First-principles data

r²SCAN+U predicts that MoP2O7 in No. 205 (remark: the magnetic order is undecided) has a max. atomic moment of 1.14 μ_B.

r²SCAN+rVV10 gives Zr5S9Cl2 in No. 12 an exfoliation energy normalised by in-plane area of 15.8 meV/Å².

r²SCAN+U+rVV10 predicts that CsWMoCl7 in No. 4 has a calculated band-gap energy of 2.73 eV.

r2SCAN meta-GGA gives LaMo4C4 in I4/m a calculated band-gap energy of 0.00 eV.

r²SCAN+U predicts that CrOsF8 in No. 12 has a formation energy per atom of -2.25 eV/atom.

DFT (PBE) predicts that LiBaVS4 in No. 40 has a calculated direct gap Eg^dir of 1.26 eV.

r2SCAN meta-GGA gives YBi3 in No. 194 an average volume per atom of 30.3 A^3/atom.

HSE06 hybrid DFT gives Cs2K2AuBi in No. 187 a calculated band-gap energy of 1.15 eV.

r²SCAN+rVV10 predicts that MoIBr3 in P2/m has a formation energy per atom of -0.57 eV/atom.

r2SCAN meta-GGA predicts that KOsMoBr6 in P3m1 has a net magnetic moment μ of 0.00 μB/atom.

DFT (PBE) gives lithium fluoroborate in No. 152 a mass per unit volume of 1.88 g/cc, an energy relative to the most stable decomposition products of -85 meV/atom and a cohesive energy per atom of 5.06 eV/atom. Experimentally, it has a density of 1.967 g/cm³.

HSE06 hybrid DFT gives Ag3F2 in No. 139 an energy relative to the most stable decomposition products of 21 meV/atom.

r²SCAN+rVV10 predicts that Sr4FeO5 in No. 63 has a calculated band-gap energy of 1.28 eV.

r²SCAN+U predicts that Mn2FeAsO6 in R3 has a calculated direct gap Eg^dir of 1.66 eV.

r2SCAN meta-GGA gives LaMnGe in No. 129 an average volume per atom of 22.9 A^3/atom.

HSE06+D3 gives Cu7Al7Cr6Se20 in C2 a calculated band-gap energy of 0.84 eV.

r2SCAN meta-GGA gives Sr2AlSbO6 in No. 186 a mass per unit volume of 5.54 g/cc, an energy relative to the most stable decomposition products of 71 meV/atom and a cohesive energy per atom of 5.39 eV/atom.

DFT (PBE) gives CaSn2F6 in No. 58 an average volume per atom of 25.8 A^3/atom. In the lab, CaSn2F6 (P-1) shows a volume of 16.73 Å³/atom (diffraction).

r2SCAN meta-GGA gives YPaO4 in C2/m a formation energy per atom of -4.02 eV/atom.

r2SCAN meta-GGA predicts that double perovskite barium yttrium tantalate in No. 225 has a mass per unit volume of 7.03 g/cc, an energy relative to the most stable decomposition products of -84 meV/atom and a cohesive energy per atom of 6.80 eV/atom.

DFT (PBE) gives LaAgSn in P63mc a formation energy per atom of -0.66 eV/atom.

r2SCAN meta-GGA gives RbAgSe in No. 129 a formation energy per atom of -0.78 eV/atom.

r2SCAN meta-GGA gives ThTi2H6 in No. 44 a formation energy per atom of -0.51 eV/atom.

r2SCAN meta-GGA gives rubidium tetrachloropalladate(II) in No. 139 a net magnetic moment μ of 0.03 μB/atom.

spin-polarised G0W0@HSE06 predicts that calcite-type VBO3 in R-3c has a HSE06+G0W0 offset of the lowest empty d level above the conduction band minimum of 0.00 eV.

HSE06 hybrid DFT predicts that Sr3Fe2O5I2 in No. 139 has a calculated band-gap energy of 3.21 eV.

PBE linear response, Monte Carlo gives Mn2Co4InSb in P4/mmm (transition: Curie) a Curie temperature from linear-response exchange parameters of 845 K.

HSE06 hybrid DFT gives Ag7ZrF15 in Cm a net magnetic moment μ of 0.00 μB/atom.

r²SCAN+rVV10 gives ReO3-type scandium trifluoride a formation energy per atom of -4.27 eV/atom. In the lab, it shows a formation enthalpy of -4.2214 eV/atom (298 K).

r²SCAN+rVV10 gives Li2SnSe3 in No. 148 a formation energy per atom of -0.93 eV/atom.

r²SCAN+U gives Fe2As2O7 in No. 1 a mass per unit volume of 4.57 g/cc.

r²SCAN+rVV10 gives vanadium oxyphosphate in No. 2 a mass per unit volume of 3.42 g/cc and a cohesive energy per atom of 5.70 eV/atom.